DFT results

At the LAK level, TiIr3O8 in C2/m shows a density of states within about 0.4 eV of the Fermi level of 0.403 states/eV per atom.

At the LAK level, C14 Laves phase TiFe2 in P63/mmc (biaxially strained by -4.5% in the (0001) plane) (remark: doubtful) shows a density of states within about 0.4 eV of the Fermi level of 0.599 states/eV per atom, a spin polarisation near the Fermi level of -4.46 % and a largest spin moment on one atom of 2.339 μB. Experimentally, TiFe2 (P63/mmc) has an ordered moment of 1.4 μB (for Fe, the largest, on the 6h site, at 4 K).

At the SCAN level, HfMoN2 in P-3m1 (P-3m1-ordered, unlike-pair fraction 25%) shows a density of states within about 0.4 eV of the Fermi level of 0.382 states/eV per atom.

According to PBE+D3(BJ), MoTe2 in P21/m (+4.5% equibiaxial strain in (001), other strain components zero) has a density of states within about 0.4 eV of the Fermi level of 0.435 states/eV per atom and a mean in-plane stress, positive in tension of 6.884 GPa.

At the GGA-PBEsol level, Ti2Co2GeSi in P-6 shows a density of states within about 0.4 eV of the Fermi level of 0.762 states/eV per atom.

At the GGA-PBE level, Nb3HfO8 in C222 (remark: doubtful) shows a density of states within about 0.4 eV of the Fermi level of 0.390 states/eV per atom.

At the AM05 level, La4BiSb in Cmcm shows a density of states within about 0.4 eV of the Fermi level of 1.186 states/eV per atom.

At the DFT-LDA level, HfVO4 in Pmc21 ([001] axis strained uniaxially by +1%) shows a density of states within about 0.4 eV of the Fermi level of 0.300 states/eV per atom and a largest spin moment on one atom of 0.798 μB.

At the GGA-PBEsol level, HfRe2 in P63/mmc (-0.75% biaxial strain in the (0001) plane) shows a density of states within about 0.4 eV of the Fermi level of 0.841 states/eV per atom, an energy relative to the unstrained cell of 2.569 meV/atom and a mean in-plane stress, positive in tension of -3.353 GPa.

At the r²SCAN level, Hf2Ti2AlN3 in P63/mmc (-1% biaxial strain in the (0001) plane) shows a density of states within about 0.4 eV of the Fermi level of 0.253 states/eV per atom, an energy relative to the unstrained cell of 3.345 meV/atom and a mean in-plane stress, positive in tension of -4.289 GPa.

According to r2SCAN+rVV10, W3Mo2CrN6 in C2/m (biaxially strained by +1.2% in the (001) plane) has a density of states within about 0.4 eV of the Fermi level of 0.376 states/eV per atom, a spin polarisation near the Fermi level of 8.02 % and a largest spin moment on one atom of 2.555 μB.

According to SCAN, HfZrNbN3 in P-3m1 (P-3m1 order with 33% unlike pairs) has a density of states within about 0.4 eV of the Fermi level of 0.341 states/eV per atom.

According to GGA-PBEsol, TiSnSe4 in Imma (biaxially strained by -0.75% in the (001) plane) has a density of states within about 0.4 eV of the Fermi level of 0.365 states/eV per atom, an energy relative to the unstrained cell of 0.776 meV/atom and a mean in-plane stress, positive in tension of -0.563 GPa.

At the GGA-PBEsol level, Pt4Bi7Sb in R3 (+1.6% equibiaxial strain in (0001), other strain components zero) shows a density of states within about 0.4 eV of the Fermi level of 0.373 states/eV per atom, an energy relative to the unstrained cell of 7.949 meV/atom and a mean in-plane stress, positive in tension of 3.056 GPa.

According to r²SCAN, Ba10InAl10Bi in Pmm2 (biaxially strained by +0.8% in the (001) plane) has a density of states within about 0.4 eV of the Fermi level of 0.453 states/eV per atom, an energy relative to the unstrained cell of 0.923 meV/atom and a mean in-plane stress, positive in tension of 0.539 GPa.

According to PBE+D3, Ba3Au2 in R-3 has a density of states within about 0.4 eV of the Fermi level of 0.793 states/eV per atom.